Calculated properties

Experiment gives ScN (Fm-3m) a highest zone-centre phonon of 340.7 cm⁻¹ (film, spectroscopic ellipsometry).
Task: estimate the DFT-PBE result for zinc-blende ScN (space group F-43m) (remark: without LO-TO splitting).
Answer: highest Γ-point phonon frequency 486 cm⁻¹

As measured, ZrC (Fm-3m) has a density of 6.7 g/cm³ (theoretical density).
Q: What does DFT-r2SCAN give for ZrC (space group No. 194)?
A: The a-axis length is 3.366 Å, the c lattice constant is 5.316 Å, the theoretical density is 6.573 g/cm3, the mean nearest-neighbor separation is 2.354 Å, the shortest Zr nearest-neighbour distance is 2.354 Å and the longest Zr bond length in the first coordination shell is 2.354 Å.

Q: What does DFT-r2SCAN give for Li₂Mg₄CoAu (space group No. 166) (+2.4% axial strain along [0001] at fixed cross-section)?
A: The calculated band gap Eg is 0.00 eV.

Task: estimate the DFT-PBEsol result for Ba3Sr3Ge2S2 (space group P-4m2).
Answer: V/N 36.9 A^3/atom

Q: What does DFT-PBEsol give for ZrSiCSn (space group Pmn21)?
A: The V/N is 16.7 A^3/atom.

Q: What does SevenNet-0 (machine-learned potential) give for Si₄CSn₃ (space group No. 6) (under 0.5 GPa pressure)?
A: The V/N is 22.2 A^3/atom.

Task: estimate the PET-MAD-S 1.6 (machine-learned potential) result for a two-dimensional (2D) nanosheet of Ge₂SSe (+2% in-plane biaxial strain) (remark: doubtful: it relaxed to a cell whose proportions differ from the given one's by over 8%).
Answer: wavenumber of the lowest-lying optical phonon at the Brillouin zone centre (negative if imaginary) 37.65 cm⁻¹

Q: What does HSE06@PBE give for Li₂TaNbO₆ (space group No. 148) (biaxially strained by -1.5% in the (0001) plane)?
A: The calculated smallest valence-to-conduction band gap at the same k-point is 4.918 eV.

Q: What does DFT-PBE give for Li₂BiNbO₆ (space group No. 148) (under 8 GPa pressure)?
A: The a-axis length is 5.160 Å, the c lattice constant is 14.19 Å, the theoretical density is 6.268 g/cm3, the mean nearest-neighbor separation is 1.928 Å, the shortest Nb nearest-neighbour distance is 1.977 Å and the longest Nb bond length in the first coordination shell is 1.977 Å.

Q: What does DFT-PBE give for CsRbMnH₆ (space group No. 216)?
A: The largest on-site spin moment is 3.009 Bohr magnetons.

Task: estimate the MACE-MPA-0 (machine-learned potential) result for BaSrZr₂O₆ (space group No. 38) (remark: without LO-TO splitting).
Answer: highest Γ-point phonon frequency 748 cm⁻¹

When GaSe (R3m) is measured, the band gap is 2.1 eV (Photoluminescence).
Q: What does DFT-HSE06 give for 3R-GaSe?
A: The calculated band gap Eg is 1.58 eV.

Q: What does DFT-r2SCAN give for Fe₁₂Pt₃Pd (space group No. 139)?
A: The density of electronic states g(E) within roughly 0.4 eV on either side of the Fermi level is 0.846 states/eV per atom, the spin polarization near the Fermi level is -70.36 % and the largest on-site spin moment is 3.019 Bohr magnetons.

Q: What does PW91 give for NaAuO₂ (space group No. 2) (at the lattice parameters of NaMnO₂)?
A: The hole effective mass mh* harmonically averaged over directions is 2.362 m_0.

Q: What does DFT-PBE give for HfGeO₄ (space group No. 115) (under 3 GPa pressure)?
A: The electron effective mass m* is 0.25 m_0.

Q: What does DFT-r2SCAN give for fluorite-type CoSi2 (space group Fm-3m) (+2% uniaxial strain along [111], other dimensions held)?
A: The density of electronic states g(E) within roughly 0.2 eV on either side of the Fermi level is 0.342 states/eV per atom and the average vF is 7.567 10⁵ m/s.